First-principles data

PBE predicts that Co₂NiSi₆ [No. 139] (ε_biax = +2% in the (100) plane, all other strains zero) has a density of states within about 0.2 eV of the Fermi level of 0.281 states/eV per atom, an energy relative to the unstrained cell of 12.08 meV/atom and a mean in-plane stress, positive in tension of 7.078 GPa.

optB88-vdW gives MgPbHfTiO₆ [No. 38] (at 6 gigapascals) a hole mass (harmonic mean over directions) of 0.661 m_e.

PBE gives RbAsF₆ (rubidium hexafluoroarsenate) [No. 148] (-1.6% [0001] uniaxial strain) a lattice constant a of 5.689 Å, a density of 3.187 g/cm³, a mean distance to the nearest neighbour of 1.926 Å, a shortest distance from Rb to its first shell of neighbours of 2.974 Å and a longest distance from Rb to its first shell of neighbours of 2.974 Å.

PBE predicts that AgReO4 [I41/a] has a formation energy of -1.29 eV per atom. Experimentally, it has a formation enthalpy of -736.4 kJ/mol.

MACE-MPA-0 (machine-learned potential) gives SrCaSTe [No. 160] (-1% [0001] uniaxial strain) an energy relative to the unstrained cell of 0.486 meV/atom and a uniaxial stress, positive in tension of -0.516 GPa.

PBE predicts that Ni₃Sn [No. 225] has a density of states within about 0.2 eV of the Fermi level of 0.731 states/eV per atom and a mean Fermi velocity of 4.536 10⁵ m/s.

PBE predicts that ZrHf₂SiO₈ [No. 44] (remark: doubtful: it includes the strain energy of another functional's geometry) has a formation energy of -3.15 eV per atom.

LDA gives HgSO4 [F-43m] a lowest optical phonon at the zone centre (negative if imaginary) of -159.6 cm⁻¹.

GFN1-xTB (tight binding) predicts that a sheet of ZrPtS2Se2 (+4.5% uniaxial strain along a shortest lattice vector) has a hole mass (harmonic mean over directions) of 1.383 m_e, an energy relative to the unstrained cell of 11.80 meV/atom and a uniaxial stress, positive in tension of 2.230 N/m.

PBE gives MnFePtPd [No. 47] (at 2.5 gigapascals) a density of states within about 0.4 eV of the Fermi level of 0.791 states/eV per atom and a largest spin moment on one atom of 3.408 μB.

MACE-MPA-0 (machine-learned potential) predicts that CuGaO₂ (copper gallium oxide) [No. 187] has a formation energy of -1.05 eV per atom.

SevenNet-0 (machine-learned potential) predicts that CdBe₃S₂Te₂ [No. 35] has a volume of 21.2 Å³ per atom.

PBEsol predicts that MnAu [R-3m] (remark: not the ground state; doubtful) has a density of states within about 0.2 eV of the Fermi level of 0.463 states/eV per atom and a spin polarisation near the Fermi level of -27.25 %.

GW (G₀W₀@PBE) gives PbTiO₃ (lead titanate) [No. 38] a calculated band gap of 3.99 eV.

PBE gives BaSrSb₄O₁₂ [No. 10] ((001) biaxial strain, ε = -2.25%) a longest distance from Ba to its first shell of neighbours of 2.674 Å and a strain normal to the (001) plane of 2.107 %.

PBE predicts that HfZrSi2O8 [Pmmm] (on the lattice of HfTiSi2O8) has a calculated band gap of 1.94 eV.

PET-MAD-S 1.6 (machine-learned potential) gives Cs2AgYCl6 [Fm-3m] (+3% uniaxial strain along [001]) a volume of 31.4 Å³ per atom.

PET-OMAD-S (machine-learned potential) predicts that BaSrTi₂O₆ (BST50) [No. 225] has a volume of 12.2 Å³ per atom.

SevenNet-l3i5 (machine-learned potential) predicts that YAlGa [No. 63] has a formation energy of -0.58 eV per atom.

MACE-MPA-0+D3(BJ) (machine-learned potential) gives RbNaSeO₄ [No. 164] a lowest optical phonon at the zone centre (negative if imaginary) of -39.34 cm⁻¹.

PW91 predicts that Sb4GaVO10 [Cm] (remark: doubtful: it includes the strain energy of another functional's geometry) has a formation energy of -1.61 eV per atom.

B3LYP gives ZrVS₄ [No. 7] (ferromagnetic order) a largest spin moment on one atom of 1.258 μB.

LAK predicts that Pd3AuSn2 [P-3m1] has a calculated band gap of 0.00 eV.

PBEsol gives LiZn₂ [No. 191] a volume of 14.4 Å³ per atom.

RPBE predicts that rutile NiF2 [P42/mnm] (remark: not the ground state; without LO-TO splitting) has a highest zone-center phonon frequency of 469 cm⁻¹.

PBE gives SnSi₂CGe₂ [No. 8] a density of states within about 0.2 eV of the Fermi level of 0.172 states/eV per atom.

r2SCAN predicts that w-aluminum nitride (sheared by +1.2% between the [0001] and [112̄0] axes) has a mean distance to the nearest neighbour of 1.884 Å, a shortest distance from Al to its first shell of neighbours of 1.884 Å and a longest distance from Al to its first shell of neighbours of 1.899 Å.

CHGNet 0.3.0 (machine-learned potential) gives calcite-type cadmium carbonate a bulk modulus of 81 GPa. Experimentally, CdCO3 (R-3c) has a bulk modulus of 97 GPa.

PBEsol predicts that Mg₃HgSTe₃ [No. 156] has a density of 4.646 g/cm³, a mean distance to the nearest neighbour of 2.658 Å, a lattice constant a of 4.453 Å, a lattice constant c of 14.32 Å and a mean distance from the Mg site to its 4 nearest neighbours of 2.698 Å.

revPBE+D3(BJ)-ATM gives rock-salt lanthanum antimonide [No. 225] (ε_biax = +1.5% in the (001) plane, all other strains zero) (remark: without LO-TO splitting) a highest zone-center phonon frequency of 132 cm⁻¹.

PBEsol predicts that Fe₂Pt₃Ni₃ [No. 99] (-2% [001] uniaxial strain) has a lattice constant a of 3.767 Å, a lattice constant c of 7.048 Å, a density of 14.50 g/cm³, a mean distance to the nearest neighbour of 2.505 Å, a shortest distance from Fe to its first shell of neighbours of 2.438 Å and a longest distance from Fe to its first shell of neighbours of 2.736 Å.

LDA predicts that MoSSe [No. 164] (remark: doubtful: it includes the strain energy of another functional's geometry) has an energy relative to the P-6m2 order of -2.726 meV/atom.